Formula & Space group & Case & Functional & Remark & Result & experiment \\
\hline
fergusonite lanthanum orthoniobate & C2/c, No. 15 & $\mathrm{Y_{La}}$ center, substitution level 1/4 & mBJ & - & computed maximum gap around the Fermi energy 4.494 eV; computed gap between the highest occupied and lowest unoccupied levels 4.494 eV & undoped LaNbO4 (monoclinic fergusonite, C2/c): band gap 4.35 eV (powder, UV-vis diffuse reflectance) \\
NaSr2LaS4 & P2/m & neutral La-on-Sr antisite (site 2 of 2), 32-atom cell & HSE06 hybrid DFT & - & computed maximum gap around the Fermi energy 2.628 eV; computed gap between the highest occupied and lowest unoccupied levels 0.000 eV & - \\
La$_{2}$Y$_{2}$Sb$_{3}$Bi & I4/mmm, No. 139 & - & HSE06 hybrid DFT & doubtful: it includes the strain energy of another functional's geometry & energy relative to the composition-weighted average of La$_{4}$Sb$_{3}$Bi and Y$_{4}$Sb$_{3}$Bi in their I4/mmm forms 36.60 meV per atom & - \\
AuBiTe & - & (001) film, film thickness ~10 Å, plane indexed on the ordered lattice, As replacing the outermost Bi atoms & HISS & doubtful: this k-mesh is coarse for a metal & work function 4.9 eV & - \\